DFT results

formula, symmetry, case, theory, result, lab value
CdCoO2, P4/mmm, -, PBEsol, lowest optical-branch frequency at the BZ center (negative for an imaginary mode) -164.9 cm^-1, -
monoclinic RuO₂, #12, +1% isotropic strain within the (001) plane, r²SCAN, volume 11.2 Å^3/atom, unstrained RuO2 (P42/mnm): volume 10.45 Å³/atom (diffraction)